Calculated properties

crystal & space group & case & theory & remark & result & measured \\
\hline
BaEr2NiO5 & Immm & - & HSE06 & - & largest spin moment on one atom 2.974 μB & ordered moment = 7.9 μB (for Er, 4 K, neutron powder diffraction) \\
Cr$_{2}$OTeBr$_{2}$ & Pmmn & pressure: 1 GPa & HSE06 & - & largest spin moment on one atom 3.241 μB & - \\
MnH12TeO9 & R3 & at 3 GPa & PBEsol+U & - & largest spin moment on one atom 4.674 μB & - \\
FeSnAl & I4mm & - & HSE06 & - & largest spin moment on one atom 1.787 μB & - \\
LaNiO6Br & P312 & spins up-up-down & TASK & - & largest spin moment on one atom 1.731 μB & - \\
TlCdCrBr6 & P312 & - & HSE06 & - & largest spin moment on one atom 3.029 μB & - \\
KOsF6 & R-3 & - & DD-r2SCANH & - & largest spin moment on one atom 2.478 μB; median energy of the optical transitions 16.94 eV & - \\
Sc$_{3}$CoIn$_{2}$ & P4/mmm & pressure: 10 GPa & WC & doubtful & largest spin moment on one atom 0.550 μB & - \\
SrRuO3 & Imma & - & TASK & - & largest spin moment on one atom 1.472 μB & SrRuO3 (Pnma): ordered moment = 1.4 μB (for Ru, neutron powder diffraction) \\
Mg$_{2}$MnN$_{3}$ & P$\bar{1}$ & -2% uniaxial deformation along [001] & HSE06 & - & largest spin moment on one atom 1.693 μB & - \\
CrSn2O6 & P42/mnm & - & HSE06 & - & largest spin moment on one atom 2.060 μB & - \\
high-temperature tetragonal La$_{2}$NiO$_{4}$ & - & - & HSE06 & not the ground state & largest spin moment on one atom 1.716 μB & La2NiO4 (phase not stated): ordered moment = 1.68 μB (for Ni, neutron diffraction) \\
LiVPO$_{5}$ & C2/m & - & r2SCAN & - & largest spin moment on one atom 1.048 μB; energy relative to the Pnma structure 120.6 meV/atom & - \\
cubic perovskite KMnCl$_{3}$ & - & under biaxial strain of -1% in the (111) plane & HSE06 & - & largest spin moment on one atom 4.566 μB; energy relative to the unstrained cell 0.953 meV/atom; mean in-plane stress, positive in tension -0.603 GPa & unstrained KMnCl3 (orthorhombic, Pnma): ordered moment = 3.78 μB (for Mn, 1.4 K) \\
MgVO$_{3}$ & Cmcm & under biaxial strain of +0.8% in the (100) plane & LDA & - & largest spin moment on one atom 0.974 μB & - \\
Cr$_{2}$Al & P$\bar{3}$m1 & ↑↑↓ spin order & LDA & - & largest spin moment on one atom 0.000 μB & Cr2Al (I4/mmm): ordered moment = 0.95 μB (for Cr) \\
Rb2AgCrI6 & P-3m1 & spins alternating (10-10) planes & HSE06 & - & largest spin moment on one atom 3.257 μB & - \\
Pb$_{2}$Cu$_{2}$Cr$_{2}$TeS$_{5}$ & Pm & - & mBJ & - & largest spin moment on one atom 2.809 μB & - \\
Sr$_{2}$CuF$_{6}$ & Cmce & - & r2SCAN & - & largest spin moment on one atom 0.749 μB & - \\
CoInAlSe$_{4}$ & I$\bar{4}$ & - & CAM-B3LYP & - & largest spin moment on one atom 2.576 μB & - \\
Ni2CrTaO6 & R3 & - & DD-RSH-CAM & - & largest spin moment on one atom 2.636 μB & - \\
MgMoF$_{6}$ & P$\bar{3}$1c & - & HSE06 & - & largest spin moment on one atom 1.295 μB & - \\
PbNiC$_{2}$O$_{6}$ & R$\bar{3}$m & pressure: 5 GPa & PBEsol+U & - & largest spin moment on one atom 1.752 μB & - \\
PuAl$_{3}$ & Pm$\bar{3}$m & under biaxial strain of +1.5% in the (001) plane & rVV10 & doubtful: the result may have an error that comes from the set-up or the analysis & largest spin moment on one atom 4.884 μB & - \\
Cu$_{2}$CoSnS$_{4}$ & Fmm2 & -3% uniaxial deformation along [010] & LDA & - & largest spin moment on one atom 1.622 μB & - \\
LiCrTe2 & P-3m1 & spins parallel & mTASK & - & largest spin moment on one atom 3.667 μB & LiCrTe2 (P-3m1): ordered moment = 3.09 μB (for Cr, 1.8 K, neutron powder diffraction) \\
CsNiRhCl6 & P-31m & - & rev-vdW-DF2 & - & largest spin moment on one atom 1.229 μB & - \\
BaSrCaFeS6 & P42/mmc & - & HISS & - & largest spin moment on one atom 3.083 μB & - \\
Na$_{3}$MoO$_{4}$ & I$\bar{4}$2m & - & HSE06 & - & largest spin moment on one atom 0.693 μB & - \\
Cr$_{2}$Br$_{7}$Cl & Cm & using the Mo$_{2}$Br$_{7}$Cl cell parameters & rVV10 & - & largest spin moment on one atom 2.506 μB & - \\
PuI$_{3}$ & - & two-dimensional structure & HSE12 & - & largest spin moment on one atom 5.017 μB & - \\
MnHgTe$_{2}$ & R$\bar{3}$m & up-up-down-down spin configuration & HSE06 & - & largest spin moment on one atom 3.904 μB & - \\